* trigonal Ga3AlN4 [P3m1], +1.6% uniaxial strain along [0001], other dimensions held: GW (G0W0 from PBEsol) calculated minimum direct energy gap 3.411 eV; vs observed: Ga3AlN4 (alloy, P63mc): band gap 3.95 eV (film, 106 nm, 300 K, spectroscopic ellipsometry)
* cubic GaP, -2% biaxial strain in the (110) plane: GW (G0W0 from PBE) calculated minimum direct energy gap 2.875 eV; vs observed: unstrained GaP (zincblende, F-43m): smallest direct gap 2.78 eV (300 K, at zone centre)
* geikielite (MgTiO3) [R-3]: PBE calculated minimum direct energy gap 3.554 eV; vs observed: band gap 3.7 eV (298 K)
* hexagonal Cs6S2ICl [P-6m2]: HSE06@PBE calculated minimum direct energy gap 2.759 eV
* orthorhombic HfSiO4 [Cmmm]: HSE06@PBE calculated minimum direct energy gap 3.641 eV
* FeOCl-type ZrNBr: HSE06@PBE calculated minimum direct energy gap 3.105 eV
* TaVO5 [I4mm]: HSE06 calculated minimum direct energy gap 1.375 eV
* trigonal MgZnSe2 [P3m1], +1% uniaxial strain along [1-100]: HSE06+SOC calculated minimum direct energy gap 2.461 eV